Computed values

With HSE, we obtain for the silver zinc fluoride Ag<sub>2</sub>ZnF<sub>4</sub> (space group I-4) a B<sub>0</sub> of 24 GPa.
With AM05, we obtain for the potassium sodium yttrium chloride KNa<sub>2</sub>YCl<sub>6</sub> (space group R3) a calculated lowest direct bandgap of 5.395 eV.
With AM05, we obtain for L11 CuPt a mean atomic volume of 13.3 Å3/atom.
With optB88-vdW, we obtain for rock-salt ScN (space group Fm-3m) (+3% biaxial strain in the (110) plane) a mean atomic volume of 12.0 Å3/atom. In experiments on unstrained ScN (Fm-3m), the volume is 10.94 Å³/atom (diffraction).
Calculations on intermetallic Au<sub>4</sub>Cr (space group I4/m) with SevenNet-l3i5 (machine-learned potential) (remark: not the ground state) yield a formation enthalpy of -0.01 eV per atom.
Calculations on intermetallic Zr<sub>3</sub>FeZn<sub>2</sub> (space group P4/mmm) with HSEsol yield a calculated E<sub>gap</sub> of 0.00 eV.
Calculations on η-Sn<sub>4</sub>Au (space group Ccce) (+0.8% uniaxial strain along [001]) with GGA-PBEsol yield a lowest zone-center optical phonon frequency (negative if imaginary) of 30.54 1/cm.
Calculations on ZnHg<sub>3</sub>SeTe<sub>3</sub> (space group Pmm2) (+1.6% biaxial strain in the (001) plane) with rev-vdW-DF2 yield an elastic strain energy of 1.918 meV atom⁻¹ and a mean in-plane normal stress in the tension-positive convention of 0.512 GPa.
Calculations on 1T-Gd2CCl2 (space group P-3m1) with SevenNet-l3i5+D3(BJ) (machine-learned potential) yield a mean atomic volume of 22.1 Å3/atom. In the lab, Gd2CCl2 (P-3m1) shows a volume of 23.20 Å³/atom (diffraction).
With r²SCAN, we obtain for Na<sub>8</sub>SF<sub>6</sub> (space group R-3) a density of 2.355 g cm⁻³, an average distance from each atom to its closest neighbor of 2.233 Å, an a of 9.581 Å, a unit cell dimension c of 8.779 Å and an average Na-site bond length (first coordination sphere) of 2.201 Å.
Calculations on half-Heusler BiPtEr (-1% biaxial strain in the (001) plane) with GGA-PBEsol yield a Fermi-surface average of v<sub>F</sub> of 0.695 10⁵ m/s, a spin polarization near the Fermi level of -90.67 %, a largest local spin magnetic moment μ<sub>spin</sub> of 2.634 Bohr magnetons and a mean in-plane normal stress in the tension-positive convention of -1.531 GPa.
With PET-MAD-S 1.6 (machine-learned potential), we obtain for Al<sub>3</sub>GaP<sub>2</sub>Sb<sub>2</sub> (space group R3m) (+2.4% shear strain between [11-20] and [1-100]) a lowest zone-center optical phonon frequency (negative if imaginary) of 44.79 1/cm.